Computed values

1. C4TaZr3 (Pm-3m): HSE03 computed band gap 0.00 eV
2. K7O6Ta (R3): DD-RSH-CAM computed band gap 5.29 eV
3. IrN2Pb2Rh (Pmmm): DFT-HSE06 computed band gap 0.00 eV
4. As2Ga3Sb (P6_3mc), in the Al3As2Sb lattice: DFT-HSE06 computed band gap 0.26 eV
5. spinel N4Si3: PBE0 computed band gap 5.56 eV; vs experiment: band gap = 5.05 eV
6. AlCu2GaTe4 (I-42m): DFT-r2SCAN computed band gap 0.50 eV; vs experiment: AlCu2GaTe4 (alloy, I-42d): band gap = 1.65 eV (film, optical absorption)
7. CCsFO3Sr (P-6m2): DD-RSH-CAM computed band gap 9.07 eV
8. As4GeSTe6 (P-3m1): BEEF-vdW computed band gap 0.33 eV
9. P2SnZn (P-4m2), under biaxial strain of -0.8% in the (001) plane: DFT (LDA) computed band gap 0.47 eV; vs experiment: unstrained P2SnZn (I-42d): band gap = 1.66 eV
10. CSe2 (Cmce), P = 4.5 GPa: HISS computed band gap 2.04 eV
11. BaO6Pt3 (Cmmm): MS2 computed band gap 0.00 eV
12. GaVO4 (I-4), at 6 GPa: RS-DDH computed band gap 5.88 eV
13. Ti4WMo3C4 (R3m): DFT-r2SCAN computed band gap 0.00 eV
14. NiRh2Zn3 (P4/mmm), in the NiAu2Zn3 lattice: DFT-r2SCAN computed band gap 0.00 eV
15. Ag2Cd2K2SSe3 (P1): optB88-vdW computed band gap 1.62 eV
16. KLaPbSeTe2 (Cmcm), in the PbLaAgSeTe2 lattice: DSH+SOC computed band gap 0.65 eV
17. CLaNi2P (Cmcm): DFT-HSE06 computed band gap 0.00 eV
18. BC2Zr6 (P-31m), in the Zr6C2N lattice: HSE12s computed band gap 0.00 eV
19. MgZn4Se3Te2 (R3m), -2% biaxial strain in the (0001) plane: DFT (LDA) computed band gap 0.33 eV
20. BaPdY3 (Pm-3m): DFT (LDA) computed band gap 0.00 eV
21. AlCrNiTi (F-43m), uniaxial strain ε = +2.4% along [001]: DFT (LDA) computed band gap 0.00 eV
22. Ag2AuF6Ga (C2/m): DFT-HSE06 computed band gap 3.07 eV
23. Br4Cl2CsLiSn (C2), under biaxial strain of -1% in the (001) plane: DFT-HSE06 computed band gap 3.40 eV
24. Li2N2Ti (P-3m1), uniaxial strain ε = +2.4% along [1-100]: TASK computed band gap 1.45 eV
25. AgAl2CuTa2 (C2/m): DFT-HSE06 computed band gap 0.00 eV
26. CaPY2 (R-3m): HISS+SOC computed band gap 0.00 eV
27. B2CS (I-42d): DFT-HSE06 computed band gap 2.24 eV
28. L12 Rh3Ti: MS2 computed band gap 0.00 eV; vs experiment: band gap = 0 eV (a metal, no gap)
29. AlLaO3 (P2_1/m): DFT-HSE06 computed band gap 5.93 eV; vs experiment: AlLaO3 (amorphous): band gap = 5.6 eV
30. Bi2In2OS5 (P1): DFT-r2SCAN computed band gap 1.53 eV
31. ClSbSr2 (R-3m), in the Sr2AsCl lattice: AM05 computed band gap 0.70 eV
32. CsNbI6 (R-3m): DD-r²SCANH computed band gap 1.64 eV